Calculated properties

When B4 Li2 O7 in I4_1cd is calculated with revPBE, Reuss's bound, as under hydrostatic pressure, the bulk modulus K is 37 GPa. When KLuW2O8 in C2/c is calculated with PBE+D3, the lattice parameter along the a axis is 10.705 Å, the cell length b is 10.276 Å, the length of lattice vector c is 7.521 Å and the angle β between lattice vectors a and c is 130.97 deg. In experiments on it, a = 10.576, b = 10.214, c = 7.487 Å (single crystal, single-crystal X-ray diffraction, on the paper's own axes).